Simulation summary

| Formula | Symmetry | System | Theory | Remark | Result | expt. |
|---|---|---|---|---|---|---|
| orthorhombic K2SiAs2 | Ibam, #72 | point defect S_As, 1-in-12 replacement | DFT (PBEsol) | doubtful: it relaxed to a cell whose proportions differ from the given one's by over 8% | calculated width of the largest electronic gap close to EF 0.971 eV; calculated E_LUMO − E_HOMO 0.000 eV | - |
| trigonal ordered Cd0.875Hg0.125S0.75Te0.25 | P3m1, #156 | - | B1WC | - | calculated width of the largest electronic gap close to EF 0.286 eV; calculated E_LUMO − E_HOMO 0.286 eV | - |
| pyrite-type SnO2 | Pa-3 | Pb substituting for Sn, 1 in 8 | PBEsol+U | doubtful | calculated width of the largest electronic gap close to EF 0.725 eV | SnO2 (phase not stated): band gap = 3.5 eV (approximate value, undoped n-type) |
| monoclinic BaZrGeO5 | C2/c, #15 | point defect Al_Ge, 1-in-4 replacement | HSE06 hybrid DFT | - | calculated width of the largest electronic gap close to EF 3.277 eV; calculated E_LUMO − E_HOMO 2.134 eV; net spin magnetic moment per cell 1 μ_B; largest local magnetic moment (spin contribution) 0.736 μ_B | - |
| chalcopyrite AgAlSe2 | - | - | r²SCAN+D3(BJ) | - | calculated width of the largest electronic gap close to EF 1.839 eV; calculated E_LUMO − E_HOMO 1.839 eV | band gap = 2.55 eV (chalcopyrite) |
| orthorhombic CN | Pnnm, #58 | - | r²SCAN+rVV10 | - | calculated width of the largest electronic gap close to EF 4.147 eV; calculated E_LUMO − E_HOMO 4.147 eV | - |
| In2Ga2PSb3 | Amm2 | - | B3PW91 | doubtful | calculated width of the largest electronic gap close to EF 0.218 eV; calculated E_LUMO − E_HOMO 0.218 eV | - |
| monoclinic ZnAl2SnN4 | Pm, #6 | point defect V_Sn^{0}, 32 atoms per supercell | HSE06 hybrid DFT | doubtful: the run may have ended in a false, metastable or unconverged electronic or spin state | calculated width of the largest electronic gap close to EF 0.865 eV; calculated E_LUMO − E_HOMO 0.000 eV | - |
| tetragonal Ca2BeN2 | I4/mmm, #139 | point defect O_N, 1-in-10 replacement | HSE06 hybrid DFT | - | calculated width of the largest electronic gap close to EF 1.714 eV; calculated E_LUMO − E_HOMO 0.000 eV | - |
| YAgOSe | R-3m | Br substituting for Se, 1 in 8 | HSE06 hybrid DFT | - | calculated width of the largest electronic gap close to EF 0.752 eV; calculated E_LUMO − E_HOMO 0.000 eV | - |
| Ba3Ti2SnO9 | P-3m1 | neutral Ba vacancy (site 2 of 2), 30-atom cell | HSE06 hybrid DFT | - | calculated width of the largest electronic gap close to EF 1.852 eV; calculated E_LUMO − E_HOMO 0.000 eV; net spin magnetic moment per cell 2 μ_B; largest local magnetic moment (spin contribution) 0.546 μ_B | - |
| SrAl2Se4 | Cccm | Sn substituting for Al, 1 in 16 | r²SCAN+rVV10 | - | calculated width of the largest electronic gap close to EF 1.554 eV; calculated E_LUMO − E_HOMO 0.471 eV | - |
| cubic CoAsTe | P213, #198 | - | HSE06 hybrid DFT | - | calculated width of the largest electronic gap close to EF 1.042 eV; calculated E_LUMO − E_HOMO 1.042 eV | - |
| monoclinic ordered Ga0.5Al0.5P0.75Sb0.25 | C2, #5 | point defect Sb_Al^{0}, 32 atoms per supercell | HSE06 hybrid DFT | doubtful | calculated width of the largest electronic gap close to EF 0.517 eV | - |
| HfAsO4F | C2/m | - | HSE06 hybrid DFT | - | calculated width of the largest electronic gap close to EF 6.840 eV; calculated E_LUMO − E_HOMO 6.840 eV | - |
| monoclinic Sb2S2Se | C2/m, #12 | point defect P_S (3-fold site), 1-in-12 replacement | MS1 | - | calculated width of the largest electronic gap close to EF 0.906 eV; calculated E_LUMO − E_HOMO 0.000 eV | Sb2S2Se (alloy, Pnma): band gap = 1.42 eV (film, optical transmission) |
| tetragonal K2HgSnSe4 | I-42m, #121 | - | HISS | - | calculated width of the largest electronic gap close to EF 2.770 eV; calculated E_LUMO − E_HOMO 2.770 eV | K2HgSnSe4 (tetragonal): band gap = 2.01 eV |
| AgAlTe2 | I-42d | - | HSEsol | - | calculated width of the largest electronic gap close to EF 2.092 eV; calculated E_LUMO − E_HOMO 2.092 eV | band gap = 2.3 eV |
| In2GaSe3 | C2/m | Hg substituting for In (next to 1 In and 3 Se), 1 in 12 | r²SCAN+D3(BJ) | - | calculated width of the largest electronic gap close to EF 1.099 eV; calculated E_LUMO − E_HOMO 0.000 eV | - |
| monoclinic ordered Hg0.5Zn0.5S0.5Te0.5 | P2, #3 | - | HSE06+D3(BJ) | - | calculated width of the largest electronic gap close to EF 1.204 eV; calculated E_LUMO − E_HOMO 1.204 eV | - |
| orthorhombic SrCu3O4 | Cmmm, #65 | - | HSE06 hybrid DFT | doubtful | calculated width of the largest electronic gap close to EF 2.662 eV; calculated E_LUMO − E_HOMO 2.662 eV; largest local magnetic moment (spin contribution) 0.651 μ_B | - |
| monoclinic Rb2KYF6 | - | point defect K_i^{0}, 40 atoms per supercell | B3LYP | - | calculated width of the largest electronic gap close to EF 8.105 eV; calculated E_LUMO − E_HOMO 0.000 eV | - |
| monoclinic CsTaP2O8 | C2/m, #12 | point defect P_i^{0}, 48 atoms per supercell | DD-RSH-CAM | doubtful | calculated width of the largest electronic gap close to EF 3.960 eV | - |
| Hf3Ti3TeS5Se6 | P31m | middle pair | HSEsol | - | calculated width of the largest electronic gap close to EF 0.387 eV; calculated E_LUMO − E_HOMO 0.387 eV | - |